alumotantite (aluminum tantalate), (010)-oriented surface, 16.9 Å slab by DFT (PBEsol) => VBM depth below vacuum 7.11 eV
rutile GeO2 (space group P42/mnm), (101) surface, 4.8 Å film by DFT-LDA => VBM depth below vacuum 9.09 eV
Si3GeSn2 (space group Imm2), (100) surface, 8.2 Å film, hydrogen-capped by DFT (PBE) => VBM depth below vacuum 4.36 eV
Bi3SbTe6 (space group No. 8), ultrathin sheet, layer count 2 by PBE+D3 (remark: doubtful) => VBM depth below vacuum 4.98 eV
YTaO4 (space group I-4m2), (100) surface, 4.0 Å film by HSE06 hybrid DFT => VBM depth below vacuum 8.11 eV
zinc-blende CdSe (space group F-43m), (110) surface, 6.5 Å film by PBE+D4 => VBM depth below vacuum 5.60 eV; vs measured: CdSe (wurtzite, P63mc): ionisation energy 6.62 eV ((110) face, photothreshold)
BiSc2N3 (space group Immm), (010) surface, 7.2 Å film by DFT (PBE) => VBM depth below vacuum 3.51 eV
ZnH2O2, sheet by HSE06@PBE => VBM depth below vacuum 5.65 eV
SnCd2F6 (space group I4/mmm), (100) surface, 4.0 Å film by optB88-vdW => VBM depth below vacuum 6.36 eV
(010) LiBeBO3 surface (space group No. 2), 11.9 Å slab by DFT (PBE) => VBM depth below vacuum 5.67 eV
(010) YSc2N3 surface (space group No. 71), 6.9 Å slab by DFT-LDA => VBM depth below vacuum 3.35 eV
GeS (germanium monosulfide) (space group No. 160), (11-20)-oriented surface, 3.8 Å slab by DFT (PBEsol) => VBM depth below vacuum 4.95 eV; vs measured: GeS (orthorhombic (GeS-type, Pnma)): ionisation energy 5.7 eV (photoemission)
(110) CaYAsS surface (space group No. 123), 8.5 Å slab by revPBE => VBM depth below vacuum 3.83 eV
(010) AuLiTe4 surface (space group No. 13), 13.1 Å slab by PBE+D3(BJ) => VBM depth below vacuum 4.10 eV
GeCrTe3 (space group No. 148), ultrathin sheet, layer count 2 by r2SCAN meta-GGA => VBM depth below vacuum 5.09 eV
alpha-LiGaO2 (space group R-3m), (11-20) surface, 7.3 Å film by DFT (PBEsol) => VBM depth below vacuum 5.84 eV
(100) Ba2SnPbO6 surface (space group No. 87), 11.8 Å slab by DFT (PBEsol) => VBM depth below vacuum 5.97 eV
(110) rock-salt aluminum nitride surface, 8.6 Å slab by DFT (PBEsol) => VBM depth below vacuum 4.60 eV; vs measured: AlN (P63mc): ionisation energy 9.5 eV (air-exposed epitaxial film, unchanged after sputter and anneal, synchrotron ARUPS)
orthorhombic tridymite (silica) (space group No. 20), (110)-oriented surface, 13.0 Å slab by DFT (PBE) => VBM depth below vacuum 6.46 eV; vs measured: SiO2 (amorphous): ionisation energy 9.4 eV
GaN (gallium nitride), (10-10)-oriented film, ~14 Å thick, outermost Ga replaced by In by PBE+D3 => VBM depth below vacuum 4.58 eV
(010) BaZn2As2 surface (space group No. 62), 6.3 Å slab by DFT-LDA => VBM depth below vacuum 4.25 eV
fluorite-type SrCl2 (space group Fm-3m), (111) surface, 12.0 Å film by DFT (PBEsol) => VBM depth below vacuum 7.23 eV
SnSb2S2Te2, ultrathin sheet, biaxial strain ε_∥ = -0.5% by r2SCAN meta-GGA (remark: doubtful) => VBM depth below vacuum 4.43 eV
(100) perovskite barium zirconium sulfide surface (space group No. 62), 10.6 Å slab by DFT (PBEsol) => VBM depth below vacuum 5.84 eV